stillwellite-type SrBPO5
functional: PBEsol
formation energy: -2.74 eV per atom

PtK2F6 [No. 164]
functional: rev-vdW-DF2
formation energy: -2.23 eV per atom
experiment: formation enthalpy -2055 kJ/mol (at 298 K, by solution calorimetry)

Ta4BaS6 [No. 123]
functional: HSE06
remark: doubtful: it includes the strain energy of another functional's geometry
formation energy: -1.13 eV per atom

C15 V2Ta [No. 227]
functional: r²SCAN
formation energy: -0.12 eV per atom